Calculations on AlNb2TiC2 (P3m1) with DFT-PBEsol yield a resistivity at 300 K of 33.1 μΩ cm.
With DFT-r2SCAN, we obtain for GaPdYMg (F-43m) (remark: doubtful: two programs disagree under PBEsol) a resistivity at 300 K of 39.3 μΩ cm.
Calculations on ordered Zr3In0.5Al0.5 (Pm-3) with DFT-PBEsol yield a resistivity at 300 K of 59.6 μΩ cm.
Calculations on MoHfSi (P-62m) (in the TaMoSi lattice) with DFT-r2SCAN yield a resistivity at 300 K of 76.8 μΩ cm.
Calculations on palladium monotelluride (Cmcm) with DFT-PBEsol yield a resistivity at 300 K of 16.8 μΩ cm. In experiments on PdTe (NiAs-type hexagonal, P63/mmc), the resistivity is 61.7 μΩ cm (single crystal, 300 K, four-probe resistivity).
Calculations on TaTi2Ge (Fm-3m) with DFT-r2SCAN yield a resistivity at 300 K of 32.8 μΩ cm.
Calculations on RhNbZr2 (P4/mmm) with DFT-PBEsol yield a resistivity at 300 K of 38.0 μΩ cm.
Calculations on CoCuIn3 (P3m1) (+3% biaxial strain in the (11-20) plane, other dimensions held) with DFT-r2SCAN yield a resistivity at 300 K of 13.7 μΩ cm.